First-principles data

r2SCAN predicts that Si substituting for Ge in Y3NiAl3Ge2 [P31m] (1 in 6) has a ΔE_sub of 0.20 eV.
r2SCAN gives Ge substituting for Sb in Ca3InNSb2 [Immm] (1 in 10) a DOS near E_F (about ±0.4 eV) of 0.249 states/eV per atom.
r²SCAN+rVV10 gives neutral Cd_Al (site 1 of 2) in CdAl₂S₃Se [P1, No. 1] (cell size N_atoms = 35) a computed max. energy gap near E_F of 2.831 eV and a computed HOMO-LUMO energy gap ΔE_HL of 0.000 eV.
HISS gives the (010) surface plane of iridium monosilicide [P2₁/c, No. 14] (20.5 Å slab) a WF of 4.78 eV. Experiment gives IrSi (Pnma) a work function of 5.08 eV (photoemission in UHV).
PBEsol gives a neutral Al vacancy (site 3 of 4) in Mo2CuAl9 [P312] (36-atom cell) a DOS near E_F (about ±0.4 eV) of 0.519 states/eV per atom.
OFR2 predicts that AgSb₃Te₄ [I4/mmm, No. 139] (remark: doubtful: it includes the strain energy of another functional's geometry) has a ΔE_f of -0.02 eV/atom.
PBEsol+SOC gives a (010) film of MgNi5 (about 11 Å thick) a DOS near E_F (about ±0.2 eV) of 1.407 states/eV per atom, a largest local spin magnetic moment μ_spin of 0.548 μ_B and a highest atom-resolved orbital moment m_L in absolute value of 0.082 μ_B.
LDA predicts that the (001) surface plane of SnGe₅ [P2₁/m, No. 11] (10.1 Å film with H-terminated surfaces) (remark: doubtful: it includes the strain energy of another functional's geometry) has a surface formation energy with respect to the bulk and H₂ molecules of 0.280 J/m^2.